| compound | symmetry | case | experimental value | method | volume [A^3/atom] |
|---|---|---|---|---|---|
| Nb3Ir5 | Amm2, orthorhombic | - | - | r²SCAN | 15.4 |
| WIr2Ni | P4/mmm, tetragonal | - | - | SOGGA | 13.5 |
| VTiCN | R3m, rhombohedral | - | - | rev-vdW-DF2 | 9.2 |
| Mg3HgZn2S2Se4 | P1, triclinic | - | - | LDA | 23.7 |
| In4NAs3 | P3m1, trigonal | - | - | GFN1-xTB (tight binding) | 24.8 |
| wurtzite HgTe | - | - | HgTe (F-43m): volume 33.70 Å³/atom (diffraction) | r2SCAN0 | 34.5 |
| InBiO4 | Cmcm | - | - | PBEsol | 15.3 |
| Ca4YScSe6 | C2/m, monoclinic | - | - | r2SCAN-L | 24.2 |
| Ca3SSe2 | P-3m1, trigonal | - | - | PBEsol | 24.2 |
| Zr3NiO | Cmcm, orthorhombic | ε_biax = +2% in the (001) plane | - | HISS | 16.3 |
| W2AlInO8 | Cm | - | - | r²SCAN | 10.9 |
| Zn3Ga | R-3m | - | - | PET-OMat-S (machine-learned potential) | 16.1 |
| AuSi | Immm | - | - | MS-PBEl | 17.7 |
| SrAlPt2Ga4 | Amm2 | - | - | r²SCAN | 18.5 |
| MoSi5C6 | P3m1, trigonal | - | - | GFN1-xTB (tight binding) | 11.7 |
| ZrTi2RuN4 | R3m, rhombohedral | - | - | r²SCAN | 10.2 |